{"compound": "AgCNS", "space_group": "P6_3mc", "experiment": "AgCNS (C2/c): band gap 3.4 eV (powder, nanostructure, diffuse reflectance)", "method": "PBEsol", "computed electronic band gap [eV]": 2.15}
{"compound": "Bi2ScAlO6", "space_group": "P4/mmm", "system": "at 16 GPa", "method": "TPSS", "computed electronic band gap [eV]": 1.15}
{"compound": "spinel cadmium aluminate", "system": "[001] axis strained uniaxially by -1.6%", "method": "HSE06@PBE", "computed electronic band gap [eV]": 4.41}
{"compound": "beta-germanium nitride", "method": "PBEsol", "computed electronic band gap [eV]": 2.13}
{"compound": "InTaS2Se2", "system": "two-dimensional (2D) nanosheet", "method": "HSE03", "computed electronic band gap [eV]": 0.81}
{"compound": "BaPbZr2O6", "space_group": "Amm2", "method": "RPBE", "computed electronic band gap [eV]": 3.42}
{"compound": "Sn2WMoS8", "space_group": "Pmm2", "system": "(100) biaxial strain, ε = -3%", "method": "rev-vdW-DF2", "computed electronic band gap [eV]": 0.00}
{"compound": "rutile-type BeF2", "space_group": "P42/mnm", "method": "GW (G0W0@PBE)", "computed electronic band gap [eV]": 12.81}
{"compound": "BiInSe2Te", "system": "two-dimensional (2D) nanosheet", "method": "PBEsol", "computed electronic band gap [eV]": 0.00}
{"compound": "BiSbTe3", "system": "two-dimensional (2D) nanosheet, ε_biax = +3% in plane", "method": "PBEsol", "computed electronic band gap [eV]": 0.49}
{"compound": "In2GaAlO6", "space_group": "P-6m2", "system": "[0001] axis strained uniaxially by +1.5%", "method": "HSE06@PBE", "computed electronic band gap [eV]": 3.40}
{"compound": "Hg2SeTe", "space_group": "P2", "method": "PBEsol", "computed electronic band gap [eV]": 0.41}